Simulation summary

Ce3V2N6 [I4/mmm] / r²SCAN / net magnetic moment: 0.00 μB/atom
V2O3F3 [P1] / r2SCAN+U / net magnetic moment: 0.00 μB/atom
CuPt2RhO6 [Cmmm] / r²SCAN / net magnetic moment: 0.16 μB/atom
Ca2LaZn [P4mm] / r²SCAN / net magnetic moment: 0.00 μB/atom
C12H16Br2CuN4O4 [P21/c] / r2SCAN+rVV10 / net magnetic moment: 0.03 μB/atom
MnCr2TiSe6 [R3] / r²SCAN / net magnetic moment: 1.10 μB/atom
orthorhombic lithium copper vanadate / r²SCAN / net magnetic moment: 0.00 μB/atom; vs expt.: saturation moment per atom 0.1643 μB (single crystal, in a saturating field, along c, 1.3 K, pulsed-field magnetisation)
Rb2KPbF8 [P2/m] / r²SCAN / net magnetic moment: 0.08 μB/atom
Tl2VF5 [C2/c] / r2SCAN+U / net magnetic moment: 0.00 μB/atom
Li4FeCr3O8 [C2/m] / r2SCAN+U / net magnetic moment: 0.00 μB/atom
Mn7Fe [Fm-3m] / r²SCAN / net magnetic moment: 1.37 μB/atom
Sc8Cu2Ga [C2/m] / r²SCAN / net magnetic moment: 0.00 μB/atom
NaLi2NpCl6 [R3] / r²SCAN / net magnetic moment: 0.40 μB/atom
Ni9Al2Sn [P4/mmm] / r²SCAN / net magnetic moment: 0.17 μB/atom
Ba6PS4 [Cmcm] / r2SCAN+rVV10 / net magnetic moment: 0.08 μB/atom
Ti5P3 [P63/mcm] / r²SCAN / net magnetic moment: 0.13 μB/atom